Calculated properties

monoclinic ordered Si1.5Ge1.5N4 in Pm, No. 6, +2.25% biaxial strain in the (010) plane | DFT-PBEsol | V/N 11.9 Å3/atom
cubic gold indium antimonide Au4InSb in F-43m, No. 216, at 8 GPa | DFT-PBEsol | a 7.704 angstrom | volumetric mass density 14.88 g/cc | average nearest-neighbour interatomic distance 2.880 angstrom | minimum first-shell coordination distance d_min of Sb 3.194 angstrom | longest Sb bond length in the first coordination shell 3.336 angstrom | ΔV/V -5.527 %
trigonal cadmium bismuth telluride CdBi4Te7 in P-3m1, No. 164, at 4 GPa | GFN1-xTB (tight binding) | V/N 28.5 Å3/atom
cubic vanadium mononitride in Fm-3m, No. 225, at 9 GPa | DFT-PBEsol | electronic DOS g(EF) 0.821 states/eV per atom | Fermi velocity averaged over the Fermi surface 4.754 10⁵ m/s | isotropic shear modulus μ (Hill approximation) 193.2 GPa | Hill Young's modulus EH 496.0 GPa | second-order elastic constant C12 181.7 GPa | second-order elastic constant C44 142.7 GPa [measured: VN (Fm-3m): C12 135 GPa (film, line-focus acoustic microscopy), C44 133 GPa (film, line-focus acoustic microscopy); VN (NaCl type, Fm-3m) at ambient pressure: shear modulus 142 GPa; VN (cubic, Fm-3m) at ambient pressure: Young's modulus 380 GPa (298 K)]
Cr4CN3 in Cmmm | DFT-PBEsol | formation enthalpy -0.36 eV/atom
GaInSSe, 2D sheet | WC (remark: doubtful) | electron affinity (EA) 4.45 eV
tetragonal indium aluminum phosphide In2AlP3 in I-4m2, No. 119 | PET-OMAD-S (machine-learned potential) | formation enthalpy -0.31 eV/atom
CsCl-type CoFe | DFT-PBEsol | DOS within ~0.2 eV of EF 0.723 states/eV per atom | Fermi velocity averaged over the Fermi surface 3.862 10⁵ m/s | spin polarization near the Fermi level -55.94 % | max. atomic spin moment ms 2.739 μ_B | free-carrier plasma energy averaged over all directions 6.373 eV | ρ × λ (directional average) 7.366 10⁻¹⁶ Ω m² [measured: ordered moment 3.05 μB (ordered CsCl type, for Fe, approximate)]